ZrCoGe (space group Cmc21) / r2SCAN meta-GGA / a-axis length 4.074 Å / cell parameter along the b axis 7.058 Å / cell length c 6.544 Å / ρ 7.865 g/cc / mean NN distance 2.489 Å / mean separation ⟨d⟩ between zirconium and its 14 closest neighbors 2.935 Å
Al6N4PSb (space group Cm), neutral Al vacancy (site 2 of 6), 24-atom supercell, referenced to the pure elements / HSE06 hybrid DFT (remark: doubtful: it includes the strain energy of another functional's geometry) / defect formation enthalpy ΔH_f 1.60 eV
Sc3Se (space group Cmcm), (001) surface, 8.5 Å film / DFT-LDA (remark: doubtful: it includes the strain energy of another functional's geometry) / E_surf 1.65 J m-2
Hf4SSe3Te4 (space group Pm), neutral Se vacancy (site 2 of 3), 24-atom supercell, referenced to the pure elements / rev-vdW-DF2 (remark: doubtful: it includes the strain energy of another functional's geometry) / defect formation enthalpy ΔH_f 4.16 eV
NaFeAlH6 (space group P312), neutral O interstitial, 72-atom cell / DFT-LDA / total magnetization of the cell 2 μB
intermetallic Fe3Pt (space group Pm-3n), neutral Fe on the Pt site, 32-atom supercell, Fe-rich conditions / BLYP (remark: doubtful: it includes the strain energy of another functional's geometry) / defect formation enthalpy ΔH_f -0.27 eV
manganese tin sulfide MnSnS4 (space group P2/m), two-dimensional crystal, 2 ML / r2SCAN+rVV10 / CBM depth below vacuum 6.39 eV
intermetallic TaPd5Al4 (space group P4/mmm), (110) slab, 8.4 Å thin film / HSE06 hybrid DFT / computed band-gap energy 0.00 eV
intermetallic YIrZn (space group Cmcm), Pt-for-Ir substitution, sublattice concentration 1/12 / DFT (PBEsol) / substitution energy E_sub -0.91 eV
germanium(II) sulfide (space group P3m1) / rVV10 / volume 23.9 A^3/atom; vs measured: GeS (Pnma): volume = 20.48 Å³/atom (diffraction)
Mg2Cd3STe4 (space group Cm), (010) slab, 6.7 Å thin film / WC / ionization energy 5.54 eV
cesium thallium vanadium selenide Cs2TlVSe4 (space group I-42m), (100) slab, 8.4 Å thin film / r2SCAN+D3(BJ) / ionization energy 5.43 eV